First-principles data

## YAl2Ge2 [P-3m1]
r2SCAN results
unit cell dimension a: 4.239 Å
c: 6.656 Å
experiment: a = 4.205, c = 6.699 Å (diffraction)

## sphalerite-type AlN with Ca and Ta occupying 8.33% and 4.17% of the cation sublattice, respectively, zero pressure, one Al42Ca4Ta2N48 SQS
LDA results
remark: not checked against measurements
a-axis length: 4.428 Å

## CoSi2 [Fm-3m], fluorite-type structure, under a constant hydrostatic tension of 2 GPa
RPBE results
unit cell dimension a: 5.407 Å
experiment: CoSi2 (cubic, Fm-3m) at ambient pressure: a = 5.364 Å

## Hf-doped wurtzite Al0.67Sc0.33N with Hf on 6.25% of cation sites and charge-compensating vacancies on 2.08% of cation sites, zero pressure, one Al28Sc16Hf3N48 SQS
PBEsol results
remark: not checked against measurements
a-axis length: 3.319 Å
lattice parameter c: 4.912 Å

## random wurtzite Ga0.5In0.5N alloy
r2SCAN results
cell parameter a: 3.363 Å
lattice constant c: 5.445 Å
mean first-neighbor Ga-N distance: 1.970 Å
mean first-neighbor In-N distance: 2.146 Å

## Al0.75Sc0.25N with dual cation substitution by Ca (4.17%) and Zr (4.17%) in the layered-hexagonal (h-BN-type) phase, layers held planar, zero pressure, one Al32Sc12Zr2Ca2N48 SQS
PBEsol results
remark: not checked against measurements
a-axis length: 3.450 Å
lattice parameter c: 4.298 Å

## cubic rocksalt (B1) AlN with zinc and silicon substituting 8.33% and 8.33% of the cations, respectively, zero pressure, one Al40Zn4Si4N48 SQS
r2SCAN+rVV10 results
remark: not checked against measurements
a-axis length: 4.045 Å

## polar Pca2₁ phase of Hf0.5Zr0.5O2 with 6.25 cat.% Ti, (111) film, biaxial strain ε = -3%, one quasi-random cation arrangement in a Hf15Zr15Ti2O64 cell
r2SCAN+rVV10 results
remark: not checked against measurements
a-axis length: 5.169 Å
unit-cell dimension along the b axis: 4.968 Å
lattice parameter c: 4.999 Å

## Co [P63/mmc], isobaric, 4 GPa hydrostatic pressure
r2SCAN results
unit cell dimension a: 2.456 Å
c: 3.990 Å

## Li2AuGe [F-43m]
RPBE results
unit cell dimension a: 6.313 Å
experiment: a = 6.17 Å (diffraction)

## La-doped zinc-blende Ga0.75Sc0.25N (16.7% of cations replaced), zero pressure, one Ga28Sc12La8N48 SQS
r2SCAN results
remark: not checked against measurements
a-axis length: 4.759 Å

## sphalerite-type AlN with Ca and V occupying 16.7% and 8.33% of the cation sublattice, respectively, zero pressure, one Al36Ca8V4N48 SQS
PBEsol results
remark: not checked against measurements
a-axis length: 4.516 Å

## anatase TiO2 with 7 Ge for Ti in 8 formula units, one quasi-random cell, stress-free, space group P-42m, the ideal anatase cell's axes a ≤ b
LDA results
remark: not checked against measurements
unit-cell dimension a: 3.686 Å
length of lattice vector b: 3.686 Å
c: 9.149 Å
unit-cell volume per formula unit (V/Z): 31.08 Å³

## NaHg2 [P6/mmm]
PBEsol results
remark: the lattice has imaginary phonons at 295 K in one or more functionals
unit cell dimension a: 5.045 Å
c: 3.174 Å
experiment: a = 5.029, c = 3.23 Å (modified AlB2 type)

## planar-constrained hexagonal h-Al0.75Sc0.25N with 50% of the cations replaced by Ga, zero pressure, one Ga24Sc12Al12N48 SQS
r2SCAN results
a-axis length: 3.412 Å
lattice parameter c: 4.478 Å

## polar orthorhombic HfO2 whose cation sites are 6.25% Gd and 3.12% Ce, with 1.56% of the O sites vacant to compensate, zero pressure, one Hf29Gd2CeO63 SQS
PBEsol results
remark: not checked against measurements
a-axis length: 5.252 Å
unit-cell dimension along the b axis: 5.050 Å
lattice parameter c: 5.087 Å

## planar-constrained hexagonal h-Al0.75Sc0.25N with 16.7% of the cations replaced by Y, Al28Sc12Y8N48 SQS supercell, one configuration, coherent with wurtzite (0001) at -1% biaxial strain
r2SCAN results
remark: not checked against measurements
a-axis length: 3.321 Å
lattice parameter c: 4.754 Å

## layered hexagonal AlN, held flat, epitaxial constraint: wurtzite-phase (0001), biaxial strain +2%
r2SCAN+rVV10 results
remark: not checked against measurements
a-axis length: 3.166 Å
lattice parameter c: 4.292 Å

## breithauptite (NiSb)
PBEsol results
unit cell dimension a: 3.917 Å
c: 5.068 Å
experiment: a = 3.94, c = 5.14 Å (NiAs type)

## perovskite-structured SrTiO3, pseudomorphic (001) layer, equibiaxial strain -2%, crystal symmetry I4cm, pseudocubic axis convention a ≤ b
PBEsol results
remark: not checked against measurements
unit-cell dimension a: 3.815 Å
length of lattice vector b: 3.815 Å
c: 3.981 Å
unit-cell volume per formula unit (V/Z): 57.94 Å³
mean interoctahedral B–X–B bond angle: 169.0 degrees

## Zr5Pt3 [P63/mcm]
r2SCAN results
unit cell dimension a: 8.273 Å
c: 5.373 Å
experiment: a = 8.182, c = 5.384 Å (hexagonal Mn5Si3-type, 300 K, powder XRD)

## cubic LuH2
r2SCAN results
unit cell dimension a: 4.992 Å
experiment: a = 5.033 Å (fluorite type)

## ε-TaN [P-62m]
r2SCAN results
unit cell dimension a: 5.201 Å
c: 2.909 Å
experiment: a = 5.185, c = 2.908 Å (ε, hexagonal, powder, Debye-Scherrer X-ray diffraction)

## vacancy-compensated Zn-doped zinc-blende AlN (18.8% of cation sites substituted, 6.25% of N sites vacant), zero pressure, one Al39Zn9N45 SQS
PBEsol results
remark: not checked against measurements
a-axis length: 4.439 Å